Calculated properties

Calculations on tetragonal Pt3Ni2In (#123) with LDA yield a magnetic moment of 0.0 μB/atom. Calculations on Ag3SbS2TeSe (P1) with PBEsol+D3(BJ) (remark: doubtful: it includes the strain energy of another functional's geometry) yield an energy of mixing from Ag3SbS2Se2 and Ag3SbS2Te2 in the C2 structure of 1.289 meV/atom. With rev-vdW-DF2, we obtain for GeGaAsS (P3m1) a calculated smallest direct gap of 0.694 eV. With HSE06, we obtain for orthorhombic dicalcium cuprate (#71) a formation energy of -2.2 eV/atom. With r2SCAN+rVV10, we obtain for rhombohedral PbSi6C2Ge5 (#160) a formation energy of 0.3 eV/atom. With PBEsol, we obtain for Fr2CdH4 (I4/mmm) (remark: without LO-TO splitting) a highest zone-center phonon of 1087 cm-1. When unstrained MoTe2 (P63/mmc) is measured, the highest zone-centre phonon is 290 cm⁻¹ (micro-Raman). Calculations on 2H-molybdenum ditelluride (#194) (under uniaxial strain of -0.5% in the [1-100] direction) with rVV10 (remark: without LO-TO splitting) yield a highest zone-center phonon of 273 cm-1. With r2SCAN, we obtain for SrMgS2O8 (P-3m1) an electron effective mass of 0.53 m_e. With GW (G0W0 from r2SCAN), we obtain for CaAg2SiSTe3 (Cm) a calculated band gap of 2.1 eV. With LDA, we obtain for trigonal ZrSeTe (#164) a volume of 25 Å³/atom. Calculations on orthorhombic K2SiAs2 (#72) with PBEsol yield a formation energy of -0.5 eV/atom. Calculations on Na3LuBr6 (R3) with r2SCAN (remark: doubtful) yield an electron effective mass of 0.34 m_e. Calculations on cubic ZrMnZn4 (#216) with HSE12s (remark: doubtful) yield a volume of 17 Å³/atom. With r2SCAN, we obtain for rhombohedral LuRhH6 (#166) a formation energy of -0.4 eV/atom. With r2SCAN, we obtain for C15 NbCr2 (under uniaxial strain of +1.2% in the [110] direction) a density of states within about 0.2 eV of the Fermi level of 0.995 states/eV per atom, an energy relative to the unstrained cell of 1.104 meV/atom and a uniaxial stress, positive in tension of 2.216 GPa. Calculations on tetragonal MgIr4Zn2Ga (#123) with HSE06 yield a calculated band gap of 0.0 eV.